formula, space group, case, measured, functional, formation energy [eV/atom]
rhombohedral SnSb2Te4, R-3m, -, "formation enthalpy = -143.6 kJ/mol, or -0.2126 eV/atom (powder, 298 K, EMF of concentration cells)", vdW-DF3-opt2, -0.17
cubic Cd4SF6, Fd-3m, -, -, r²SCAN, -2.13
tetragonal BiZr2, I4/mmm, -, -, PBEsol, -0.41
triclinic Ir16Ac4B16H, P1, without spin polarization, -, r²SCAN, -0.55
trigonal Th3Yb2, P-3m1, -, -, r²SCAN, 0.03
monoclinic Pt2O3F2, C2/c, -, -, r²SCAN, -0.82
tetragonal NiTm2BaO5, P4/mbm, -, -, r²SCAN, -3.13
YNiGe2, Cmcm, -, -, r²SCAN, -0.74
tetragonal YOBr, P4/nmm, -, -, rev-vdW-DF2, -3.08
orthorhombic Sc2SrSe4, Cmcm, -, -, r2SCAN+rVV10, -2.09
tetragonal YbHCl, P4/nmm, -, -, r²SCAN, -1.70
spinel MgGa2O4, Fd-3m, -, -, r²SCAN, -2.37
cubic AlZrAu2, Fm-3m, -, -, r²SCAN, -0.58
Y3Ni8, P-4m2, -, -, r²SCAN, -0.26
Ta2TcRhAs2, P21/m, -, -, r²SCAN, -0.45
tetragonal AlInI4, I-42m, -, -, HSE06+D3, -0.64